DFT results

Ca2CoO3Br [P4/nmm]
functional: HISS
theoretical VBM–CBM gap: 3.74 eV

2H-YCuO2, biaxial ε∥ = -4.5%, (0001) plane
functional: HSE06
cell length a: 3.364 Å
c: 11.73 Å
density: 5.331 g/cm^3
mean nearest-neighbour distance: 1.931 Å
d_min(Cu–first shell): 1.831 Å
first-shell Cu bond distance (max.): 1.831 Å
experimental value: unstrained YCuO2 (P63/mmc): a = 3.522, c = 11.42 Å (powder)

NbCu7 [Fm-3m], biaxial ε∥ = +1.6%, (001) plane
functional: r2SCAN
remark: doubtful
electronic density of states near the Fermi level (within about 0.2 eV): 0.448 states/eV per atom
max. atomic spin moment ms: 1.053 Bohr magnetons

ZnPbTi4N2 [P-6m2]
functional: r²SCAN+rVV10
atomic volume: 13.9 Å³ per atom